Calculated properties

We ran HSE06 on Zn2HgSTe2 [Imm2] and found that its volume is 27.8 A^3/atom. We ran r2SCAN on Co2C [Pnnm] and found that its volume is 8.9 A^3/atom. As measured, it has a volume of 9.38 Å³/atom (diffraction). When Ti3Mo3SnGe [R3] is calculated with r2SCAN, the volume is 16.1 A^3/atom. When Cs3Au2I [Immm] is calculated with MACE-MPA-0+D3(BJ) (machine-learned potential), the volume is 48.9 A^3/atom. When Y3Fe2In [P4/mmm] is calculated with PET-OMat-S (machine-learned potential), the volume is 22.2 A^3/atom. We ran r2SCAN on Hf2NbAu [P4/mmm] and found that its volume is 19.5 A^3/atom. When PbRuTeO6 [P312] (-2% biaxial strain in the (0001) plane) is calculated with SevenNet-0 (machine-learned potential), the volume is 14.5 A^3/atom. We ran SevenNet-0+D3(BJ) (machine-learned potential) on Cd2HgBe2Se5 [R3m] and found that its volume is 23.7 A^3/atom. We ran PBEsol on IrNi4Zn5 [P4/mmm] and found that its volume is 11.9 A^3/atom. We ran PBEsol on Ba2SrCl6 [P-62m] and found that its volume is 26.7 A^3/atom. When ScClBr2 [C2/m] is calculated with PET-MAD-S 1.6+D3(BJ) (machine-learned potential), the volume is 29.5 A^3/atom. When YGaAlAs3 [C2221] is calculated with LDA, the volume is 25.3 A^3/atom.